Computed values

orthorhombic CuGeO₃
functional: r²SCAN0
cell length a: 8.524 Å
b lattice parameter: 2.929 Å
c-axis lattice parameter: 4.791 Å
expt.: a = 4.81, b = 8.47, c = 2.941 Å (orthorhombic uniform (undistorted) phase, 300 K, Pbmm setting, diffraction, on the paper's own axes)

K₂AgIn₃Se₆ (C2/c)
functional: HSE06+D3
calculated smallest direct gap: 2.18 eV

Li2EuGeS4 (I-42m)
functional: BLYP
Eu spin magnetic moment m_s: 6.84 μB

NdVO4 (I41/amd)
functional: PBE+D3
remark: the highest polar mode's
frequency of the q = 0 transverse optical mode: 794 cm-1

TlInP₂Se₆ (P1̄), on the r2SCAN+rVV10 structure
functional: an optimally tuned hybrid with spin-orbit coupling
calculated smallest direct gap: 2.57 eV

cubic KNbO₃
functional: MS2
formation enthalpy: -2.59 eV atom⁻¹
expt.: KNbO3 (orthorhombic perovskite, Amm2): formation enthalpy -1336 kJ/mol (powder, 298 K, oxide melt solution calorimetry with thermochemical cycle)

FeI₂ (P3̄m1)
functional: revPBE
remark: it relaxed far from the starting structure
calculated bandgap energy: 0.00 eV

OsTe₂ (Pa3̄)
functional: r²SCAN
formation enthalpy: -0.13 eV atom⁻¹